Computed values

| Formula | Symmetry | System | Method | Calculated band gap [eV] | experiment |
|---|---|---|---|---|---|
| monoclinic Ga2AlIn3N5As | #8 | - | HSE | 0.00 | - |
| cubic GaFeMn2 | #225 | - | PBEsol+DMFT | 0.00 | - |
| Rb2CaBr4 | C2/m | (110) surface, 8.2 Å film | HISS | 5.75 | - |
| hexagonal Pb2MnZr6 | #189 | - | HSE | 0.00 | - |
| Ca2Pd2Ga | C2/c | (010) surface, 8.5 Å film | HSE | 0.00 | - |
| monoclinic Al2B4SbAs5 | #8 | - | GGA-PBEsol | 0.00 | - |
| Hf2ZrS4Se2 | Cm | - | HISS+SOC | 1.74 | - |
| MnFeS3 | P21/m | (010) surface, 9.7 Å film | HSEsol | 0.00 | - |
| tetragonal potassium borohydride | - | (001) facet, 6.5-Å-thick slab | HSE | 6.89 | - |
| chalcopyrite magnesium silicon phosphide | #122 | - | GW (G0W0@HSE06) | 2.35 | band gap 2.2 eV |
| RbCuCl3 | I4/mcm | - | GGA-PBEsol | 0.00 | - |
| orthorhombic Au4Pd3Y | #71 | (100) facet, 4.0-Å-thick slab | r²SCAN | 0.00 | - |
| AuAg4In | Cmmm | (100) surface, 8.2 Å film | r²SCAN+SOC | 0.00 | - |
| CaMg3 | P63/mmc | (10-11) surface, 11.8 Å film | HISS | 0.00 | - |
| monoclinic TiZr2S4Se2 | #8 | isolated sheet, number of layers: 1 | HSE03 | 1.05 | - |
| ScAu2Si | Cmcm | (110) surface, 11.1 Å film | r²SCAN | 0.00 | - |